First-principles data

crystal  space group  system  functional  atomic volume [Å³/atom]  experiment
LiCuAl2Se4  No. 17  -  r2SCAN+rVV10  22  -
cubic Y2O3  Ia-3  -  r2SCAN0  15  volume = 15.07 Å³/atom (298 K, diffraction)
Nb18Sb11HTe31  Cm  no spin  r2SCAN+rVV10  24  -
Bi16Te23  R3m  -  r2SCAN+rVV10  35  -